Simulation summary

At the r2SCAN meta-GGA level, CuKH₂O₂ [C2] (external pressure of 5 GPa) shows a CBM effective mass of 0.76 m_0.
At the HSE06 hybrid DFT level, GaInScN₃ [P3m1] (-1.6% equibiaxial strain in (101̄0)) shows a calculated Eg of 2.9 eV.
According to DFT (PBEsol), ordered In₀.₅Ga₀.₂₅Al₀.₂₅Sb₀.₂₅As₀.₇₅ [Pmm2] (uniaxial strain ∥ [010]: -2%) (remark: doubtful: the gap is so narrow that the bands may be crossed or inverted) has a calculated Eg of 0.1 eV.
At the DFT (PBEsol) level, BaSrTi2O6 [P4mm] (remark: without LO-TO splitting) shows a highest phonon wavenumber at q = 0 (without LO–TO splitting) of 753 cm-1.
At the HSE06@PBE level, Ge3Si3N8 [C2] shows a calculated minimum direct energy gap of 4.208 eV.
According to MACE-MPA-0 (machine-learned potential), AlW₃C₂ [P6₃/mmc] (+1.5% equibiaxial strain in (0001)) has an E_strain of 6.202 meV atom⁻¹ and an average in-plane normal stress (+ tensile, − compressive) of 5.288 GPa.
According to r2SCAN+rVV10, ordered Si₀.₅Ge₀.₅ [Cm] (+2% equibiaxial strain in (001)) has a hole eff. mass (directional harmonic avg.) of 0.150 m_0, an E_strain of 10.42 meV atom⁻¹ and an average in-plane normal stress (+ tensile, − compressive) of 3.826 GPa.
At the PBE0@PBE level, Sr3AlN3 [P63/m] shows a calculated minimum direct energy gap of 2.143 eV.
At the r2SCAN meta-GGA level, ordered Mg₀.₂₅Zn₀.₇₅Se₀.₂₅Te₀.₇₅ [P3m1] (external pressure of 3 GPa) shows a hole eff. mass (directional harmonic avg.) of 0.336 m_0.
According to PET-OMat-S (machine-learned potential), PbAg₂Ba [R3̄m] has a lowest optical phonon frequency at Γ (imaginary shown as negative) of 50.54 cm-1.
According to DFT (PBEsol), 3C-AlN (external pressure of 3 GPa) (remark: doubtful: it includes the strain energy of another functional's geometry) has an enthalpy difference with respect to wurtzite of 22.86 meV atom⁻¹.
At the r2SCAN meta-GGA level, Sr₃SeTe₂ [P6̄m2] (constrained to the Ca₃SeTe₂ lattice) shows a hole eff. mass (directional harmonic avg.) of 0.508 m_0.
At the DFT-LDA level, SnNbSi₄Ge₆ [C222] shows a calculated Eg of 0.0 eV.
At the DFT (PBE) level, CaSnF6 [R-3] (remark: doubtful) shows a lowest optical phonon frequency at Γ (imaginary shown as negative) of 46.11 cm-1.
At the DFT (PBEsol) level, ZrSiC2 [R3m] (+1.6% uniaxial strain along [0001]) shows a cell length a of 3.274 Å, a c of 17.16 Å, a theoretical density of 4.484 g/cm3, a mean nearest-neighbor separation of 1.981 Å, a distance from zirconium to the closest atom in its first coordination shell of 2.117 Å and a maximum first-shell bond length around zirconium of 2.273 Å.
At the optB88-vdW level, wurtzite InN shows a lowest optical phonon frequency at Γ (imaginary shown as negative) of 82.06 cm-1.
According to r2SCAN meta-GGA, akimotoite (MgSiO3) [R-3] (at 2.5 GPa) has an atomic volume of 9 Å³ per atom. In experiments on MgSiO3 (R-3) at ambient pressure, the volume is 8.75 Å³/atom (diffraction).
At the PBE0@PBE level, AlYSe₃ [R32] (-3% equibiaxial strain in (0001), other strain components zero) shows a calculated minimum direct energy gap of 2.829 eV.
At the DFT-LDA level, Cu₂IrReN₆ [R3̄] (external pressure of 4 GPa) shows a calculated Eg of 0.0 eV.
At the DFT (PBE) level, ordered Ga₀.₅Al₀.₅P [Pmc2₁] shows a cell length a of 3.886 Å, a unit-cell parameter b of 6.722 Å, a c of 6.389 Å, a theoretical density of 3.157 g/cm3, a mean nearest-neighbor separation of 2.379 Å and a distance from gallium to the closest atom in its first coordination shell of 2.383 Å.
At the DFT (PBE) level, ordered AlP₀.₅As₀.₅ [R3m] (uniaxial strain ∥ [0001]: +1.5%) (remark: without LO-TO splitting) shows a highest phonon wavenumber at q = 0 (without LO–TO splitting) of 399 cm-1.
At the optB88-vdW level, L10 ZnNi [P4/mmm] (uniaxial strain ∥ [110]: -0.5%) shows a lowest optical phonon frequency at Γ (imaginary shown as negative) of 203.3 cm-1.
According to DFT-LDA, SiTi [Fm-3m] (-1.5% biaxial strain in the (001) plane) has a lowest optical phonon frequency at Γ (imaginary shown as negative) of 411.7 cm-1.
At the DFT (PBE) level, anatase (TiO₂) shows an atomic volume of 12 Å³ per atom. In experiments on TiO2 (I41/amd), the volume is 11.36 Å³/atom (diffraction).
According to rev-vdW-DF2, ordered TiTa₀.₅Nb₀.₅Ru₂ [P4/mmm] (remark: doubtful: it includes the strain energy of another functional's geometry) has a heat of formation of -0.5 eV per atom.
At the rev-vdW-DF2 level, Sb4SeTe5 [Cm] shows an atomic volume of 32 Å³ per atom.
According to DFT (PBEsol), a free-standing 2D crystal of ordered HfSe₀.₇₅S₁.₂₅ has a cell length a of 7.276 Å, a unit-cell parameter b of 12.60 Å, a mean nearest-neighbor separation of 2.560 Å, an out-of-plane distance between the outermost atoms of 3.247 Å, a distance from selenium to the closest atom in its first coordination shell of 2.651 Å and a maximum first-shell bond length around selenium of 2.665 Å.
At the AM05 level, ordered Cd₀.₅Zn₀.₅Se [P4̄m2] (+1% equibiaxial strain in (001)) shows a calculated Eg of 0.8 eV. Measurements on unstrained Cd0.5Zn0.5Se (alloy, F-43m) find a band gap of 2.1 eV (experimental value quoted from Adachi's 2009 compilation).
According to DFT (PBEsol), LaCsCl₄ [R3̄m] has a second-order elastic constant C33 of 30.77 GPa and a second-order elastic constant C44 of 12.83 GPa.
According to rev-vdW-DF2, ordered W₀.₅Mo₀.₅S₂ [P6̄m2] has a theoretical density of 6.296 g/cm3, a mean nearest-neighbor separation of 2.413 Å, a cell length a of 3.170 Å, a c of 12.37 Å and an average S-site bond length (3 nearest neighbors) of 2.413 Å.
At the DFT (PBE) level, ordered MgTe₀.₇₅Se₀.₂₅ [P4̄3m] shows a theoretical density of 3.579 g/cm3, a mean nearest-neighbor separation of 2.701 Å, a cell length a of 6.377 Å and an average Mg-site bond length (4 nearest neighbors) of 2.763 Å.
At the DFT (PBE) level, NbTaSrLi₂O₇ [Cmcm] (remark: doubtful: it includes the strain energy of another functional's geometry) shows a heat of formation of -2.7 eV per atom.